{"compound": "BaHI", "space_group": "No. 129", "system": "gap: HSE06, wavelength: 589, thickness: 500", "method": "an independent-particle absorption spectrum (r²SCAN, shifted to HSE06's gap)", "calculated absorption onset offset E_onset − Eg [eV]": 0.90, "RI at 589 nm": 2.10, "Δn at 589 nm": 0.001}
{"compound": "HfGeO4", "space_group": "No. 141", "system": "spin polarisation off", "method": "r2SCAN", "calculated band gap [eV]": 5.0}
{"compound": "BaAl2Te2Se2", "space_group": "No. 66", "method": "HSE06", "calculated min. direct gap [eV]": 2.97, "calculated band gap including spin-orbit coupling [eV]": 2.77}
{"compound": "ordered InSe0.5S0.5", "space_group": "No. 156", "method": "r²SCAN+rVV10", "net spin moment [μ_B/atom]": 0.0}
{"compound": "BaTiN2", "space_group": "No. 64", "method": "r2SCAN", "ΔEf [eV per atom]": -1.5}
{"compound": "triclinic CuWO4", "space_group": "No. 2", "method": "r2SCAN", "B0 [GPa]": 117, "measured": "bulk modulus 139 GPa (triclinic cuproscheelite, high-pressure powder x-ray diffraction)"}
{"compound": "Pd6SnBi2", "space_group": "I4mm", "method": "r2SCAN", "B0 [GPa]": 103}
{"compound": "DyCd8", "space_group": "No. 139", "method": "r2SCAN", "atomic volume [Å³/atom]": 22}
{"compound": "CaVSi2O6", "space_group": "No. 15", "system": "v(O)^0 defect", "method": "r²SCAN+U", "ΔM_tot per vacancy [μB]": 0.00}
{"compound": "SrSi7P10", "space_group": "No. 1", "method": "DD-r²SCANH with spin-orbit coupling", "calculated band gap [eV]": 1.4}
{"compound": "MnSc7W12O48", "space_group": "P1", "method": "PBE0", "calculated min. direct gap [eV]": 4.09, "density [g/cm3]": 4.45, "decomposition energy (negative if stable) [meV per atom]": 3}
{"compound": "(103)-oriented BaAuGa2Ge surface", "space_group": "No. 107", "method": "r2SCAN", "remark": "on the GaGe side of (103), O next to Ba, H to Ge", "H2O dissociated-state energy with the fragments next to each other (r2SCAN meta-GGA) [eV]": -0.78}
{"compound": "(001)-oriented LaSbO3 surface", "space_group": "No. 11", "method": "r2SCAN", "VBM depth below vacuum [eV]": 4.9}
{"compound": "TaAuBe", "space_group": "Pnma", "system": "slab: large", "method": "r2SCAN", "DFT-r2SCAN adsorption energy of atomic hydrogen [eV]": -1.22}
{"compound": "NbMo2O6", "space_group": "No. 102", "method": "r²SCAN+U", "density [g/cm3]": 5.94, "decomposition energy (negative if stable) [meV per atom]": 11}
{"compound": "HoAuIn", "space_group": "No. 189", "method": "r2SCAN", "remark": "4f moments left out", "net spin moment [μ_B/atom]": 0.0}
{"compound": "wolframite InTaO4", "space_group": "No. 13", "system": "V(O) defect", "method": "r²SCAN, against HSE06's band edges", "depth of the V_O donor level below the conduction band edge [eV]": 2.03, "acceptor charge transition level referenced to the VBM [eV]": 4.73, "distance of the deepest charge transition level from the closer band edge [eV]": 2.03}
{"compound": "Ca3Ir4Ge4", "space_group": "I-43m", "system": "(411) surface", "method": "PBEsol", "surface energy [J/m²]": 1.4}
{"compound": "(110)-oriented Ba2ThO4 surface", "space_group": "No. 55", "method": "r2SCAN", "surface energy [J/m²]": 0.7}
{"compound": "(110)-oriented Sc4TiCo5 surface", "space_group": "No. 123", "method": "r2SCAN", "adsorption energy of the undissociated CH4 molecule with the r²SCAN meta-GGA [eV]": -0.18}
{"compound": "CuCdAlS3", "space_group": "No. 8", "method": "r²SCAN+rVV10", "modulus of rigidity [GPa]": 27, "modulus of elasticity in tension [GPa]": 72}
{"compound": "Ti7Nb8SnC16", "space_group": "No. 2", "method": "r2SCAN", "net spin moment [μ_B/atom]": 0.0}
{"compound": "Zn8Se7S", "space_group": "F-43m", "system": "Ag on Zn's site", "method": "r²SCAN, against HSE06's band edges", "acceptor charge transition level referenced to the VBM [eV]": 0.74, "distance of the deepest charge transition level from the closer band edge [eV]": 0.74}
{"compound": "RbAgO", "space_group": "No. 139", "method": "HSE06", "calculated band gap [eV]": 2.8}
{"compound": "(0001)-oriented 2H-WS2 surface", "space_group": "No. 194", "method": "RPBE", "Ead of H using RPBE [eV]": 2.00}
{"compound": "Ag2HgSnTeS3", "space_group": "No. 8", "method": "r²SCAN+rVV10", "ΔEf [eV per atom]": -0.2}
{"compound": "Ti6PtSb", "space_group": "Pm-3", "system": "(321) surface", "method": "PBEsol", "surface energy [J/m²]": 2.2}
{"compound": "sillenite Bi12SiO20", "system": "In(Si) defect", "method": "the study of a defect (r²SCAN, against HSE06's band edges)", "defect formation energy E_f (EF at midgap, most favorable chemical potentials) [eV]": 0.45}
{"compound": "SrInAs", "space_group": "No. 129", "method": "r2SCAN", "density [g/cm3]": 4.99, "decomposition energy (negative if stable) [meV per atom]": 63, "E_coh per atom [eV per atom]": 3.25, "total density of states (TDOS) at EF [per eV per atom]": 0.24}
{"compound": "Ag2PbTe3", "space_group": "No. 44", "method": "r²SCAN+rVV10", "density [g/cm3]": 6.58, "decomposition energy (negative if stable) [meV per atom]": 146, "E_coh per atom [eV per atom]": 2.88, "total density of states (TDOS) at EF [per eV per atom]": 0.25}
{"compound": "Ba3Si2As4", "space_group": "C2/c", "method": "r2SCAN", "atomic volume [Å³/atom]": 31, "measured": "volume 30.00 Å³/atom (diffraction)"}
{"compound": "ordered Mg0.25Cd0.75S", "space_group": "No. 31", "method": "DD-RSH-CAM with spin-orbit coupling", "calculated DD-RSH-CAM Eg(min. direct) − Eg(fundamental) [eV]": 0.00}